First-principles data

We ran PBE on BaIn4 [I4/mmm] and found that its calculated E_gap is 0.0 eV.
We ran PBEsol on ScGa2AlO6 [R3] and found that its m_e* is 0.37 m_e.
We ran r2SCAN on TiNbCu2 [P4mm] and found that its calculated E_gap is 0.0 eV.
We ran r2SCAN on a (001)-oriented film of manganese diselenide (~9 Å thick, outermost Se replaced by Te) and found that its magnetic moment is 1.1 μ_B/atom.
When the (010) surface of InGa4P5 [Cm] (5.8 Å film) is calculated with optB88-vdW, the calculated E_gap is 0.6 eV.
When ordered Cd₀.₅Zn₀.₅S(11-20) [R3m] (film thickness 5.9 Å) is calculated with r2SCAN, the γ_surf is 0.5 J/m2.
When lanthanum hexaboride(111) [Pm-3m] (film thickness 9.5 Å) is calculated with PBEsol, the γ_surf is 1.8 J/m2.
We ran PBEsol on a (10-10)-oriented film of GaZnAu (~12 Å thick, indexed on the ordered crystal's axes, outermost Au replaced by Cu) and found that its ⟨d_NN⟩ is 2.555 Å, its vertical height h between the lowest and highest atoms is 10.52 Å and its substituent–host NN distance in the slab is 2.437 Å.
We ran r2SCAN on the (001) surface of TaVO5 [P21/m] (12.4 Å film) and found that its ⟨d_NN⟩ is 1.806 Å, its extent of the slab's atomic coordinates along the surface normal is 10.66 Å and its shortest nearest-neighbor distance is 1.599 Å.
When a neutral Hf interstitial in Hf2SSe2Te [P3m1] (under +1.2% of biaxial strain in the (0001) plane (on the ordered crystal's own axes), 24-atom cell) is calculated with LAK, the mean density of states in a window of roughly ±0.4 eV centred on E_F is 0.275 states/eV per atom.
We ran PET-OMat-S (machine-learned potential) on a neutral H interstitial (Hᵢ) in ordered inverse spinel zinc orthotitanate (28-atom supercell, referenced to the pure elements) and found that its formation energy E_f is 0.8 eV.
When the (001) surface of CrSi [P213] (4.5 Å film) is calculated with PBEsol, the electron work function is 4.7 eV. As measured, CrSi (P213) has a work function of 3.47 eV (298 K).
We ran r²SCAN+rVV10 on F substituting for O (next to 2 Si and 1 Ti) in TiSiO4 [Cmmm] (6.25% F) and found that its calculated width of the largest electronic gap close to E_F is 1.726 eV and its calculated E_gap (HOMO-LUMO) is 0.000 eV.
When zinc germanate(110) [I-42d] (film thickness 12.6 Å) is calculated with PET-OMAD-S (machine-learned potential), the γ_surf is 0.9 J/m2.
We ran LDA on ordered SrSe₀.₅S₀.₅(110) [P4/mmm] (film thickness 15.5 Å) (remark: doubtful: it includes the strain energy of another functional's geometry) and found that its γ_surf is 0.6 J/m2.
We ran LDA on RuHfPb₂O₆ [P4/mmm] and found that its mean density of states in a window of roughly ±0.4 eV centred on E_F is 0.448 states/eV per atom, its spin polarisation near the Fermi level is -1.96 % and its largest local magnetic moment (spin contribution) is 0.202 μB.
When a freestanding sheet of PtHfS₄ [P2/m] (2 monolayers) is calculated with LDA (remark: doubtful: the cells may differ in a second way, such as a distortion that only some of them made, so their differences needn't come from the stated change), the ionization energy is 6.4 eV.
When a freestanding sheet of Mo₂NbS₃Se₃ [Cm] (2 monolayers) is calculated with LDA, the mean density of states in a window of roughly ±0.2 eV centred on E_F is 0.433 states/eV per atom.
When Zn₂CaP₂ [P-3m1] is calculated with PBEsol, the cell volume per atom is 19 Å³/atom. As measured, it has a volume of 19.31 Å³/atom (diffraction).
We ran rev-vdW-DF2 on NbHfCN(11-20) [R3m] (film thickness 7.9 Å) and found that its electron work function is 3.8 eV.
When boron nitride(110) [F-43m] (film thickness 3.8 Å) is calculated with PBEsol, the ionization energy is 6.3 eV.
When a freestanding sheet of SnGePI [Pmn2₁] (2 monolayers) is calculated with HSE06@PBE (remark: doubtful: the k-points may have missed a band edge, or a crossing of bands), the calculated minimum direct band gap is 1.468 eV.
We ran PBEsol+D3 on the (111) surface of Cu [Fm-3m] (10.5 Å film) and found that its mean density of states in a window of roughly ±0.2 eV centred on E_F is 0.291 states/eV per atom.
We ran vdW-DF-cx on a freestanding sheet of SnPbSe₃ [R3m] (2 monolayers) (remark: doubtful) and found that its electron work function is 5.8 eV.
When ordered WSi₁.₅Ge₀.₅ [Amm2] is calculated with SevenNet-0 (machine-learned potential) (remark: without LO-TO splitting), the ω_max(Γ) is 334 1/cm.
We ran LDA on a vanadium substitutional on Ti in Ti₂ZrHf₃N₆ [P-1] (1/4 substitution) (remark: doubtful: it includes the strain energy of another functional's geometry) and found that its substitution energy E_sub is 1.9 eV.
When a freestanding sheet of ordered MoS₁.₅Se₀.₅ [Cm] (2 monolayers) is calculated with rev-vdW-DF2, the direction-averaged hole mass m_h (harmonic mean) is 1.334 m_e.
When GeSi₅ [P3m1] is calculated with revTPSS, the calculated minimum direct band gap is 1.423 eV.
We ran PBEsol on FeSc₂Hf₄Sb₂ [Amm2] and found that its formation energy is -0.5 eV/atom.
When the (10-10) surface of 4H-SiC [P63mc] (10.7 Å film, hydrogen-capped) is calculated with r2SCAN, the electron affinity χ is 2.2 eV.
We ran PW91 on a Si substitutional on Al (Si_{Al}) in ordered AlP₀.₅Sb₀.₅ [P-4m2] (1/16 substitution) (remark: doubtful: it includes the strain energy of another functional's geometry) and found that its substitution energy E_sub is 1.7 eV.
When GaCa₃SrLiAs₄ [Cm] is calculated with PET-OMat-S (machine-learned potential), the bulk modulus B is 40 GPa.